Crystal  Symmetry  System  Functional  Remark  Result  observed
Zr2CoGa  P21/m  -  r2SCAN meta-GGA  -  cell parameter a 5.499 Å; b-axis lattice constant 3.835 Å; lattice parameter c 7.260 Å; ρ 7.202 g/cm³; mean NN distance 2.582 Å; cell angle beta (conventional cell) 110.5 degrees  -
CaCdZnNAs  P21/m  -  r2SCAN meta-GGA  doubtful: the cells may differ in a second way, such as a distortion that only some of them made, so their differences needn't come from the stated change  volume per atom 17.8 Å3/atom  -
ZrTaIr2  No. 123  Ru_Ir defect, site fraction 1/16  r²SCAN+rVV10  -  density of states within about 0.4 eV of the Fermi energy 0.657 states/eV per atom  -
Hf2MnIr2NiAl2  P-4m2  -  r2SCAN meta-GGA  -  volume per atom 14.7 Å3/atom  -
Ag2Al  No. 189  neutral V_Al defect (site 1 of 2), Al-rich environment, 27 atoms per supercell  r2SCAN meta-GGA  doubtful  energy of formation 0.35 eV  -
KClF6  No. 148  Se_Cl defect, site fraction 1/4  r2SCAN meta-GGA  -  cell parameter a 7.355 Å; lattice parameter c 7.111 Å; average bond length at the dopant site (6 nearest neighbors) 1.831 Å; relative variation of the volume per atom 0.716 %  -
Sc4TaN5  No. 71  -  vdW-DF2  -  density of states within about 0.4 eV of the Fermi energy 0.218 states/eV per atom  -
Mn3WO6  No. 148  -  HSE06 hybrid DFT  not the ground state  calculated largest Eg near the Fermi energy 2.709 eV; calculated HOMO-LUMO energy gap ΔEHL 2.709 eV; highest spin magnetic moment among all atomic sites 4.359 μB  Mn3WO6 (Ni3TeO6-type, R3): ordered moment 4.2 μB (for Mn, 5 K, neutron powder diffraction)
Ti3IrO  No. 63  -  PBEsol+DMFT  -  largest paramagnetic-state d-shell local moment at long times 0.149 μB; maximum short-time (τ = 0) d-shell moment 1.594 μB; quasiparticle mass renormalization 1.196  -
TlFeS2  No. 12  -  DFT-LDA  not the ground state; doubtful  density of states within about 0.2 eV of the Fermi energy 0.610 states/eV per atom  -
Mg2AlIn3Te8  C2  -  sX-LDA  -  harmonic mean of the directional hole effective masses 0.597 m_0  -
ZrTiCoPd  -  (110) film, about 8 Å thick (on the ordered crystal's own axes), with Ir for the outermost Co  SCAN+rVV10  -  density of states within about 0.2 eV of the Fermi energy 0.749 states/eV per atom  -